DFT (r2SCAN) predicts that LiClO4 (F-43m) has a computed smallest valence-to-conduction band separation at the same k-point of 6.82 eV. DFT (r2SCAN) predicts that Mn₂PdPt (No. 139) has a crystal density of 11.62 g/cc, an energy above the convex hull of competing phases of -11 meV per atom, a cohesive energy (E_coh) of 4.72 eV/atom and a DOS at EF of 0.10 per eV per atom. DFT (r2SCAN) gives CoNi₂Al₄ (No. 123) a magnetic moment per atom of 0.15 μ_B/atom. DFT (r2SCAN) gives Ni₂Mn₃O₈ (No. 166) a computed smallest valence-to-conduction band separation at the same k-point of 1.81 eV. PET-MAD corrected by r2SCAN gives CsAlTiO₄ (No. 216) (temperature: 1200) an average linear CTE (300–1200 K, MD with a DFT-corrected MLIP) of 0.3 ppm/°C, an α_max − α_min among the a, b and c axes (300 K to 1200 K, MD, DFT-corrected potential) of 0.0 ppm/°C and a magnitude of the mean linear thermal expansion coefficient from 300 to 1200 K of 0.3 ppm/°C. DFT-PBE gives LiGa₄ (No. 87) a bulk modulus K of 46 GPa. DFT (r2SCAN) predicts that NiSn₃S₆ (No. 12) has a maximum local magnetic moment of 1.33 Bohr magnetons, a saturation magnetization of 0.00 T and an energy gain of the FM state over the most stable alternative spin configuration of -78 meV per magnetic atom. DFT-PBE gives Sc2TiPt5 (P4/mmm) a maximum local magnetic moment of 0.37 Bohr magnetons, a saturation magnetization of 0.00 T, an unsigned degree of spin polarisation at EF of 0.0 % and an energy gain of the FM state over the most stable alternative spin configuration of -1 meV per magnetic atom. DFT (r2SCAN) predicts that Mg₂Ru₄SnSb (No. 123) has a formation energy of -0.18 eV/atom. DFT (r2SCAN) predicts that Lu₂Au₂In (No. 127) has a crystal density of 12.90 g/cc, an energy above the convex hull of competing phases of -14 meV per atom, a cohesive energy (E_coh) of 4.45 eV/atom and a DOS at EF of 0.47 per eV per atom. DFT (r2SCAN) predicts that Ba₆Zn₅Al₂Si₇ (No. 156) has a crystal density of 4.43 g/cc, an energy above the convex hull of competing phases of 40 meV per atom, a cohesive energy (E_coh) of 3.38 eV/atom and a DOS at EF of 0.30 per eV per atom. DFT (r2SCAN) gives FeCo₃ (No. 123) a magnetic moment per atom of 2.14 μ_B/atom. DFT-PBE predicts that Cs2BaCl4 (I-42d) has a crystal density of 3.60 g/cc, an energy above the convex hull of competing phases of 42 meV per atom and a cohesive energy (E_coh) of 3.53 eV/atom. In experiments on Cs2BaCl4 (I-43d), the density is 3.75 g/cm³ (Eu-doped). hybrid DFT (HSE06) gives tetragonal Sr₂MgWO₆ a computed smallest valence-to-conduction band separation at the same k-point of 4.58 eV, a crystal density of 6.45 g/cc and an energy above the convex hull of competing phases of -46 meV per atom. When Sr2MgWO6 (I4/m) is measured, the band gap is 3.6 eV (powder, diffuse reflectance). DFT (r2SCAN) gives LiScGe₂O₆ (No. 146) a volumetric elastic modulus of 156 GPa, a G of 91 GPa and a Young's modulus E of 230 GPa. Experiment gives LiScGe2O6 (P21/c) a bulk modulus of 85.6 GPa (single crystal, single-crystal X-ray diffraction in a diamond-anvil cell). DFT (r2SCAN) gives LuZrSn (Pnma) a computed band-gap energy of 0.00 eV. HSEsol predicts that Fr2HfCl6 (P-31m) has a cell volume per atom of 38.5 Å3/atom. DFT (r2SCAN) gives Mg₆RuO₈ (No. 225) a magnetic moment per atom of 0.00 μ_B/atom. DFT (r2SCAN) gives Cu2ZnO4 (Fd-3m) a maximum local magnetic moment of 1.03 Bohr magnetons and a saturation magnetization of 0.66 T. hybrid DFT (HSE06) predicts that AgHgF₃ (No. 161) has a computed band-gap energy of 1.65 eV. r2SCAN+rVV10 gives Bi₂CuO₄ (No. 97) a crystal density of 8.55 g/cc, an energy above the convex hull of competing phases of 211 meV per atom, a cohesive energy (E_coh) of 3.95 eV/atom and a DOS at EF of 0.13 per eV per atom. As measured, Bi2CuO4 (P4/ncc) has a density of 8.56 g/cm³. hybrid DFT (HSE06) predicts that cubic perovskite RbMnCl₃ has a cell volume per atom of 26.1 Å3/atom. DFT (r2SCAN) gives BaMgF₄ (No. 63) a crystal density of 4.63 g/cc, an energy above the convex hull of competing phases of 12 meV per atom and a cohesive energy (E_coh) of 5.22 eV/atom. In the lab, BaMgF4 (Cmc21) shows a density of 4.5 g/cm³. DFT (r2SCAN) predicts that EuY2S4 (I-42d) has a crystal density of 5.04 g/cc, an energy above the convex hull of competing phases of 56 meV per atom and a cohesive energy (E_coh) of 5.57 eV/atom. In the lab, EuY2S4 (Th3P4 type, I-43d) shows a density of 5 g/cm³ (pycnometer). DFT-PBE predicts that Lu2NiSn6 (Cmmm) has a magnetic moment per atom of 0.00 μ_B/atom. DFT (r2SCAN) predicts that BaMn₂As₂ (No. 139) has a magnetic moment per atom of 0.00 μ_B/atom. DFT (r2SCAN) gives Ba4SnTeS4 (I4/mmm) a magnetic moment per atom of 0.00 μ_B/atom. r2SCAN+rVV10 gives Tm₂Ti₂O₅Te₂ (No. 139) a formation energy of -2.97 eV/atom. HSEsol predicts that LiSr₂AlO₄ (No. 82) has a formation energy of -2.75 eV/atom. DFT (r2SCAN) gives FeNiP (No. 11) a magnetic moment per atom of 0.00 μ_B/atom. hybrid DFT (HSE06) gives VOBr (No. 59) a lowering of the HSE06 energy gap when all spins are set parallel of 0.40 eV and a HSE06 electronic gap with all magnetic moments aligned parallel of 2.41 eV. r2SCAN+rVV10 gives KNaPd₂S₄ (No. 11) a cell volume per atom of 20.9 Å3/atom.